Computed values

According to r²SCAN+D3(BJ), Al2In3P4As [#44] (remark: doubtful: it includes the strain energy of another functional's geometry) has an E_form of -0.48 eV/atom. At the MACE-MPA-0 (machine-learned potential) level, Ag2C2N2TeSe [#156] shows a B0 of 24 GPa. At the PBEsol+SOC level, FeRuBa2O6 [#225] shows a magnetic moment of 0.46 μB/atom. At the PET-OMat-S+D3(BJ) (machine-learned potential) level, C6H7N3O3 [#14] (biaxial ε∥ = -0.8%, (001) plane) shows a strain energy of 0.114 meV per atom and an average of the two in-plane principal stresses (tension taken as positive) of -0.214 GPa. At the PET-OMat-S (machine-learned potential) level, CdSnTeSe [#123] shows a minimum optical phonon frequency ω_min at the Γ point (imaginary modes negative) of -62.14 cm^-1. According to r²SCAN+SOC, hexagonal close-packed Ni has a mean density of states in a window of roughly ±0.2 eV centred on EF of 1.513 states/eV per atom, a highest spin magnetic moment among all atomic sites of 0.719 μB and a magnitude of the largest atomic orbital magnetic moment of 0.053 μB. Experimentally, Ni (Fm-3m) has an ordered moment of 0.62 μB (for Ni, neutron scattering). At the HSE level, Cu3Pd5 [#123] shows an E_form of -0.16 eV/atom. According to r²SCAN+D3(BJ), BiCl5 [#194] has an effective mass of electrons of 0.27 m_0. At the r²SCAN level, Cd3SbI3 [#221] shows a Poisson's ratio from the Hill-averaged bulk and shear moduli of 0.307, a polycrystalline longitudinal elastic wave velocity vl of 3.179 km/s, a transverse sound velocity vt of the polycrystalline aggregate of 1.679 km/s and a Debye temperature from elastic constants of 174.9 K. At the GGA-PBEsol level, LaY2RhPd2Al3 [Amm2] (-1.5% uniaxial strain along [001]) shows a mean density of states in a window of roughly ±0.2 eV centred on EF of 0.663 states/eV per atom. According to HSEsol, SnGe2C4Si [#39] has a calculated electronic band gap of 2.05 eV. According to MN12-SX, ScIn3O6 [#148] has a calculated electronic band gap of 2.79 eV. According to DFT-LDA, Ga4P3Bi [#121] has a hole effective mass mh* harmonically averaged over directions of 0.111 m_0. According to SCAN+rVV10, Ag6GeSO8 [#141] has a calculated electronic band gap of 0.00 eV. At the GGA-PBEsol level, Ti8Ir3Ag [P4/mmm] (on the lattice of Ti8Co3Ag) shows a mean density of states in a window of roughly ±0.4 eV centred on EF of 0.504 states/eV per atom. At the mBEEF level, C4Se6 [#14] shows a median optical transition energy of 4.474 eV. At the GGA-PBEsol level, GaNi2Ba [#194] shows an E_form of -0.32 eV/atom. At the GGA-PBEsol level, PtRuP [#216] shows a minimum optical phonon frequency ω_min at the Γ point (imaginary modes negative) of 218.1 cm^-1. At the DFT-LDA level, Al2SeSCl2 [#6] (uniaxial strain ∥ [010]: +1.2%) shows an effective mass of electrons of 0.38 m_0. According to GGA-PBEsol, Ga2Co3B2 [#65] has a volume of 9.7 Å³ per atom. At the PET-OMAD-S+D3(BJ) (machine-learned potential) level, Al4InSb4As [#82] shows an elastic tensor component C44 of 35.91 GPa, a Poisson's ratio from the Hill-averaged bulk and shear moduli of 0.294, an empirical-model Hv of 4.049 GPa, a polycrystalline longitudinal elastic wave velocity vl of 4.421 km/s, a transverse sound velocity vt of the polycrystalline aggregate of 2.388 km/s and a Debye temperature from elastic constants of 262.2 K. According to HSE12s, PtFe3Hf4 [#123] has a mean density of states in a window of roughly ±0.2 eV centred on EF of 0.340 states/eV per atom. At the r²SCAN level, CuAg8 [#12] (biaxial ε∥ = +3%, (100) plane) shows a longest Cu–X distance (X = first-shell neighbor) of 3.096 Å and a strain perpendicular to the (100) plane of -2.599 %. According to rev-vdW-DF2, Cu2N2C2SO [#6] has a mean distance d_avg of the 2 nearest atoms from the Cu site of 1.876 Å. According to r²SCAN, weberite-type NbLa3O7 [#62] (biaxial ε∥ = +1.2%, (100) plane) has a calculated minimum direct energy gap of 3.495 eV. At the PBEsol+DMFT level, Mn4Rh4CoIr3Si4 [P-43m] shows a largest long-lived d-shell local moment in the paramagnetic state of 3.722 μB and a largest instantaneous d-shell magnetic moment of 3.850 μB. At the r²SCAN level, Ni7Mo6 [#166] shows a calculated electronic band gap of 0.00 eV. According to HSE, InAuGeSe2S2 [#5] (uniaxial strain ∥ [100]: -0.8%) has a calculated electronic band gap of 1.76 eV. At the r²SCAN level, Zn2Cd2KAs3 [#166] (remark: doubtful: the gap is so narrow that the bands may be inverted) shows a hole effective mass mh* harmonically averaged over directions of 0.077 m_0. At the GGA-PBEsol level, PtRu7W2 [#156] shows a density of 15.09 g/cm3, an average nearest-neighbor distance ⟨dNN⟩ of 2.648 Å, a lattice parameter a of 2.727 Å, a unit-cell parameter c of 21.71 Å and a mean distance d_avg of the 12 nearest atoms from the Pt site of 2.745 Å. At the PET-OMat-S (machine-learned potential) level, NiRhCr5V [#25] shows a polycrystalline shear modulus in the Voigt-Reuss-Hill approximation of 87.43 GPa, a Hill-averaged Young's modulus of 230.5 GPa, a Poisson's ratio from the Hill-averaged bulk and shear moduli of 0.318, a polycrystalline longitudinal elastic wave velocity vl of 6.357 km/s, a transverse sound velocity vt of the polycrystalline aggregate of 3.283 km/s and a Debye temperature from elastic constants of 476.8 K. According to r²SCAN, rock-salt CdTe (biaxial ε∥ = +0.75%, (111) plane) has a lattice parameter a of 6.100 Å, a density of 7.025 g/cm3, an average nearest-neighbor distance ⟨dNN⟩ of 3.050 Å, a shortest Cd nearest-neighbour distance of 3.050 Å, a longest Cd–X distance (X = first-shell neighbor) of 3.050 Å and a strain perpendicular to the (111) plane of -0.758 %. In the lab, unstrained CdTe (cubic, F-43m) shows a density of 5.86 g/cm³.